First-principles data

Calculations on InGaN2 in Pna2_1, #33 with HSE06 yield a computed smallest direct gap of 1.72 eV and a computed fundamental gap including spin–orbit effects of 1.72 eV. When In0.5Ga0.5N (alloy, wurtzite, P63mc) is measured, the band gap is 1.75 eV (film, 295 K, optical absorption).